CrTa2S6 [P-31m, trigonal] by r2SCAN+D3(BJ) → density of states within about 0.2 eV of the Fermi level 0.279 states/eV per atom, spin polarisation near the Fermi level -79.07 %, largest spin moment on one atom 2.695 μB
ZnNiFe2N [P4/mmm, tetragonal] by AM05 → calculated band gap 0.00 eV
V2NiCoSb4 [P-31m, trigonal] by DFT (PBEsol) → density of states within about 0.4 eV of the Fermi level 0.753 states/eV per atom, energy relative to the P-3m1 order -1.699 meV/atom
CuLi4Cl5 [R3m, rhombohedral] by MACE-MPA-0 (machine-learned potential) → elastic constant C44 7.68 GPa, Poisson's ratio (Hill average) 0.338, longitudinal speed of sound in a polycrystal 4.245 km/s, transverse speed of sound in a polycrystal 2.098 km/s, elastic Debye temperature 253.0 K
In2AgAuNi [P3m1, trigonal], under uniaxial strain of -2% in the [11-20] direction by PET-OMat-S (machine-learned potential) → energy relative to the unstrained cell 0.572 meV/atom, uniaxial stress, positive in tension -0.468 GPa
α-NbO2 [I41/a, tetragonal] by HSE06 hybrid DFT → volume 11.6 Å³ per atom [observed: volume = 11.68 Å³/atom (diffraction)]
In5BiS2Te7 [Cm, monoclinic] by rVV10 → lowest optical phonon at the zone centre (negative if imaginary) -50.31 cm⁻¹
Ca3N2 [P63/mmc, hexagonal] by DFT-LDA (remark: doubtful: it includes the strain energy of another functional's geometry) → energy of formation -0.96 eV per atom [observed: Ca3N2 (Ia-3): formation enthalpy = -436.4 kJ/mol (298 K)]